First-principles data

formula  symmetry  case  functional  remark  result  experimental value
ordered GaSb0.25As0.75  No. 215  -  HSE06  -  calculated min. direct gap 0.813 eV  GaSb0.25As0.75 (alloy, F-43m): band gap 1.08 eV (film, 300 K, photoemission)
zincblende CdS  -  -  PBE+D3(BJ)  -  ν_VRH 0.378; v_L (polycrystal) 4.112 km s⁻¹; aggregate shear-wave velocity V_S 1.823 km s⁻¹; θ_D from the mean sound velocity 208.6 K  CdS (P63mc): Poisson's ratio 0.364 (isotropic average of measured elastic constants), longitudinal speed of sound 4.5 km/s (300 K), Debye temperature 215 K (from elastic constants, low-temperature limit, T = 0); CdS (hexagonal, class 6mm, P63mc): transverse speed of sound 1800 m/s (piezoelectrically stiffened shear mode v4D)
AlRu  No. 194  in the unit cell of AlCu  MACE-MPA-0 (machine-learned potential)  -  G_H 81.35 GPa; VRH Young's modulus 218.2 GPa; elastic stiffness coefficient c11 375.0 GPa; elastic stiffness coefficient c12 193.3 GPa; elastic stiffness coefficient c13 149.0 GPa; elastic stiffness coefficient c33 338.2 GPa  unstrained AlRu (Pm-3m): shear modulus 106 GPa (polycrystal, experimental column of Table 8), Young's modulus 271 GPa (polycrystal, experimental column of Table 8)
alpha-Ti  P63/mmc  at 5 GPa  SCAN  -  mean atomic volume 16.4 A^3/atom  Ti (P63/mmc) at ambient pressure: volume 17.66 Å³/atom (diffraction)
LiBC  P63/mmc  +0.5% uniaxial strain along [1-100]  HSE06@PBE  -  calculated min. direct gap 1.946 eV  -
rocksalt TaC  No. 225  -  PBEsol  -  density of states N(E) averaged over approximately E_F ± 0.2 eV 0.313 states/eV per atom; average electron speed at the Fermi level 9.623 10⁵ m/s; directionally averaged bare plasma frequency 8.310 eV; direction-averaged ρλ 6.938 10⁻¹⁶ Ω m²  plasma energy 7.9 eV (fit to optical phase data)
ordered Mg0.5Cd0.5Te  No. 115  -  LAK  -  calculated bandgap energy 2.01 eV  -
Rb2PbCl6  Fm-3m  -  HSE06@PBE  -  calculated bandgap energy 2.40 eV  -
wurtzite HgS  P63mc  -  HSE06  -  calculated min. direct gap 0.498 eV  HgS (P3221): band gap 2.0 eV
AlB2-type HfB2  -  -  PBE  without LO-TO splitting  top zone-centre optical mode 804 1/cm  -
ZnO  No. 216  biaxial ε_∥ = -1.2%, (001) plane  HSE06@PBE  -  calculated min. direct gap 2.437 eV  unstrained ZnO (zinc blende, F-43m): band gap 3.27 eV
NaI  Fm-3m  -  PBEsol  -  unit-cell parameter a 6.402 Å; density ρ 3.795 g cm⁻³; mean nearest-neighbour distance 3.201 Å; average bond length from Na to its 6 closest atoms 3.201 Å  a = 6.47 Å, density 3.6789 g/cm³ (280 K)
Na2PdH2  I4/mmm  -  PBEsol  -  density ρ 3.674 g cm⁻³; mean nearest-neighbour distance 1.958 Å; unit-cell parameter a 3.519 Å; c 11.27 Å; mean Na-site bond distance (CN = 5) 2.468 Å  -
AlB2-type TiB2  No. 191  under 7.5 GPa pressure  PBEsol  -  unit-cell parameter a 2.995 Å; c 3.150 Å; density ρ 4.715 g cm⁻³; mean nearest-neighbour distance 1.933 Å; min. Ti–1NN distance 2.339 Å; distance from Ti to its farthest first-shell neighbor 2.339 Å  TiB2 (AlB2 type, P6/mmm) at ambient pressure: density 4.52 g/cm³ (X-ray density); TiB2 (hexagonal, P6/mmm) at ambient pressure: a = 3.032, c = 3.222 Å
CaF2-type NiSi2  -  uniaxial strain ε = -1.5% along [001]  r2SCAN  -  mean atomic volume 13.0 A^3/atom  unstrained NiSi2 (Fm-3m): volume 13.17 Å³/atom (diffraction)
ZnTe  F-43m  -  r2SCAN  -  hole eff. mass (directional harmonic avg.) 0.228 m₀  hole mass 0.6 m_e (300 K)